DFT results

In experiments on CdMoO6Te (P-421m), the volume is 14.05 Å³/atom (diffraction). According to optB86b-vdW, CdMoO6Te (P-421m) has a volume per atom of 14.1 Å³/atom.
In the lab, TbMnO3 (Pnma) shows a volume of 11.43 Å³/atom (diffraction). At the LAK level, TbMnO3 (Pnma) shows a volume per atom of 11.7 Å³/atom.